K2MoOCl5 (Pnma): theory against experiment

Volume. Calculations give 24.31 Å³/atom with r²SCAN+U+rVV10 and 24.24 Å³/atom with r²SCAN+rVV10. Measurements give 25.21 Å³/atom (diffraction).